Crystal  Symmetry  measured  Functional  Remark  ΔEf [eV/atom]
trigonal FeI₂  P3̄m1  formation enthalpy -27 kcal/mol (298 K)  r²SCAN0  -  -0.84
monoclinic Pb₅S₂I₆  C2/m  -  r2SCAN meta-GGA  -  -0.73
tetragonal CuLaOSe  P4/nmm  -  revTPSS  -  -2.03
orthorhombic ZnErCsTe₃  Cmcm  -  r²SCANh  -  -1.36
A15 SnNb₃  -  NbSn0.3333 (alloy, Pm-3n): formation enthalpy -21.59 kJ/mol, or -0.1678 eV/atom (298 K, Knudsen effusion mass spectrometry at high temperature)  r²SCAN+rVV10  -  -0.25
orthorhombic Mo₂C  -  formation enthalpy -52.3 kJ/mol (orthorhombic, 298 K)  rVV10  -  -0.06
Ba4Ga4SnSe12  P-421c  -  vdW-DF3-opt2  -  -1.20
monoclinic CrNaSi₂O₆  C2/c  -  DFT (PBEsol)  -  -2.52
B2 YMg  Pm-3m  formation enthalpy -25.2 kJ/mol (powder)  BEEF-vdW  -  -0.11
monoclinic Pb₇O₇BBr₃  C2/c  -  optB88-vdW  -  -1.45
chalcopyrite ZnGeAs₂  I4̄2d  formation enthalpy -73.2 kJ/mol  revPBE  -  -0.15
wolframite NbInO₄  -  -  HSE06+D3  -  -2.34
LuCd4O(BO3)3  Cm  -  optB86b-vdW  -  -2.14
monoclinic Hg₃Tl₂Te₄  C2/c  -  BLYP  it relaxed far from the starting structure  -0.17
orthorhombic AlSmO₃  -  formation enthalpy -1790 kJ/mol, or -3.7104 eV/atom (perovskite, 298 K)  HSE06+D3  -  -3.56
monoclinic BaTe₄O₉  C2/c  -  DFT-LDA  -  -1.63